{"formula": "potassium molybdenum bromide K3MoBr6", "sg": "Fm-3m", "case": "cell parameters taken from K3MoCl6", "xc": "AM05", "maximum atom-resolved spin moment [Bohr magnetons]": 2.319}
{"formula": "VWN2Se2", "sg": "P4/mmm", "case": "-3% (001) biaxial strain", "xc": "r²SCAN+rVV10", "maximum atom-resolved spin moment [Bohr magnetons]": 1.400}
{"formula": "CrNiAs", "sg": "P-62m", "case": "-3.6% biaxial strain in the (0001) plane, other dimensions held", "measured": "unstrained CrNiAs (P-62m): ordered moment = 1.25 μB (powder, for Cr, neutron diffraction)", "xc": "PBE", "maximum atom-resolved spin moment [Bohr magnetons]": 2.526, "mean biaxial stress (tension positive) [GPa]": -12.47}
{"formula": "nickel zinc oxide NiZnO2", "sg": "P1", "xc": "r²SCAN+rVV10", "maximum atom-resolved spin moment [Bohr magnetons]": 1.579}
{"formula": "Zr-Mn-Ga compound ZrMn6Ga6", "sg": "Immm", "xc": "PBE", "maximum atom-resolved spin moment [Bohr magnetons]": 1.860}
{"formula": "sodium iron oxide NaFeO2", "sg": "R-3m", "case": "ferromagnetic (11-20) sheets with alternating magnetization", "measured": "NaFeO2 (β, Pna21): ordered moment = 4.2 μB (for Fe, 290 K)", "xc": "WC", "maximum atom-resolved spin moment [Bohr magnetons]": 1.035}
{"formula": "iron nickel tungsten oxide FeNi4W3O16", "sg": "C2", "xc": "r2SCAN", "maximum atom-resolved spin moment [Bohr magnetons]": 2.520}
{"formula": "Sr2Sn2VO6", "sg": "Cmce", "xc": "PBE+U", "maximum atom-resolved spin moment [Bohr magnetons]": 0.970}
{"formula": "cesium vanadium bromide CsVBr3", "sg": "P63/mmc", "measured": "ordered moment = 1.8 μB (CsNiCl3 type, for V, extrapolated to 0 K, neutron diffraction)", "xc": "LDA", "remark": "not the ground state", "maximum atom-resolved spin moment [Bohr magnetons]": 1.909}
{"formula": "sodium lithium manganese fluoride NaLiMnF4", "sg": "P4122", "xc": "PBE+U", "maximum atom-resolved spin moment [Bohr magnetons]": 4.670}
{"formula": "grattarolaite (Fe3PO7)", "sg": "R3m", "case": "+2.4% biaxial strain parallel to (0001), zero out-of-plane strain", "measured": "unstrained Fe3PO7 (rhombohedral, non-centrosymmetric, R3m): ordered moment = 4.3 μB (powder, for Fe)", "xc": "mBJ", "remark": "not the ground state", "maximum atom-resolved spin moment [Bohr magnetons]": 4.178}
{"formula": "CsCl-type TiAu", "measured": "TiAu (orthorhombic Pmma): ordered moment = 0.15 μB (for Ti, neutron diffraction)", "xc": "HSE06", "maximum atom-resolved spin moment [Bohr magnetons]": 1.143}
{"formula": "Na2CoV3O10", "sg": "Pm", "xc": "PBE+U", "maximum atom-resolved spin moment [Bohr magnetons]": 2.890}
{"formula": "bismuth iron aluminum oxide Bi2FeAlO6", "sg": "P4/mmm", "case": "at 3 GPa", "xc": "PBE+U", "remark": "doubtful", "maximum atom-resolved spin moment [Bohr magnetons]": 4.143}
{"formula": "H2NiSO5", "sg": "C2/c", "case": "+2% uniaxial strain along [001]", "xc": "PBE", "maximum atom-resolved spin moment [Bohr magnetons]": 1.639, "total energy per atom referenced to zero strain [meV per atom]": 0.912, "uniaxial stress (+ tensile, − compressive) [GPa]": 1.791}
{"formula": "CrSBr", "case": "2D sheet, uniaxial strain εyy = -2.4%, y in-plane and ⊥ shortest lattice vector", "xc": "PBEsol+U", "maximum atom-resolved spin moment [Bohr magnetons]": 3.009}